{"formula": "permingeatite (Cu3SbSe4)", "case": "+2% uniaxial strain parallel to [001]", "xc": "DFT-HSE06", "calculated band gap [eV]": 0.0, "expt.": "unstrained Cu3SbSe4 (I-42m): band gap 0.31 eV"}